{"compound": "PdNiSi2", "space_group": "Pmn21", "method": "AM05", "density of states within about 0.4 eV of the Fermi level [states/eV per atom]": 0.300}
{"compound": "Ir3Rh", "space_group": "I4/mmm", "system": "neutral vacancy on the Rh sublattice (VRh), periodic cell with 32 atoms", "method": "LDA", "density of states within about 0.4 eV of the Fermi level [states/eV per atom]": 1.034}
{"compound": "β-trisilicon tetranitride", "space_group": "P63/m", "experiment": "volume = 10.39 Å³/atom (150 K, diffraction)", "method": "WC", "volume [Å³ per atom]": 10.6}
{"compound": "Ti4C3N", "space_group": "R-3m", "system": "(11-20) face, film 7.6 angstroms in thickness", "method": "PBE", "mean distance to the nearest neighbour [Å]": 2.077, "distance between the film's outermost nuclei [Å]": 6.141, "shortest distance between two atoms [Å]": 2.012}
{"compound": "WMoTe4", "space_group": "Pmn21", "system": "sheet, 4 layers", "method": "PBE+D3(BJ)", "cleavage energy [J/m²]": 0.60}
{"compound": "HfZrTiN3", "space_group": "Imm2", "system": "(010) face, film 8.9 angstroms in thickness", "method": "PET-MAD-S 1.6 (machine-learned potential)", "surface energy [J/m²]": 1.37}
{"compound": "ScInAl2O6", "space_group": "R3", "system": "neutral vacancy on the In sublattice (VIn), 40-atom supercell, elemental reference states", "method": "SevenNet-0 (machine-learned potential)", "formation energy [eV]": 7.15}
{"compound": "Cs3AgO", "space_group": "P63/mmc", "method": "LDA", "volume [Å³ per atom]": 35.3}
{"compound": "lutetium orthotantalate (LuTaO4)", "space_group": "Cmmm", "experiment": "LuTaO4 (phase not stated): density = 9.75 g/cm³", "method": "r2SCAN", "lattice constant a [Å]": 6.858, "lattice constant b [Å]": 7.041, "lattice constant c [Å]": 3.198, "density [g/cm³]": 9.031, "mean distance to the nearest neighbour [Å]": 2.018, "mean distance from Ta to its 6 nearest neighbours [Å]": 2.011}
{"compound": "GeSe", "system": "sheet", "method": "LDA", "electron affinity [eV]": 3.74}
{"compound": "ordered Sn0.25Si0.75", "space_group": "P3m1", "system": "(11-20) face, 6.0 Å layer with hydrogen surface passivation", "method": "LAK", "electron affinity [eV]": 2.77}
{"compound": "Hf3S5Se", "space_group": "P3m1", "system": "Bi substituting for S (BiS) (site 4 of 5), 5% Bi doping", "method": "LDA", "calculated gap between filled and empty levels [eV]": 0.000}
{"compound": "ordered NaMnAs0.5Sb0.5", "space_group": "P4mm", "method": "PBEsol", "remark": "not the ground state", "density of states within about 0.4 eV of the Fermi level [states/eV per atom]": 0.636, "spin polarisation near the Fermi level [%]": -13.56, "largest spin moment on one atom [μB]": 2.145}
{"compound": "PbZnTe2", "space_group": "P63mc", "system": "nanosheet, layer number N = 1", "method": "r²SCAN+D3(BJ)", "remark": "doubtful", "ionization potential [eV]": 5.62}
{"compound": "CsRbSnBr6", "space_group": "F-43m", "system": "(110) face, film 3.9 angstroms in thickness", "method": "PBE+D3(BJ)", "remark": "doubtful: it includes the strain energy of another functional's geometry", "surface energy [J/m²]": 0.21}
{"compound": "ZrMoP2", "space_group": "Imm2", "method": "PBEsol", "formation energy [eV per atom]": -1.03}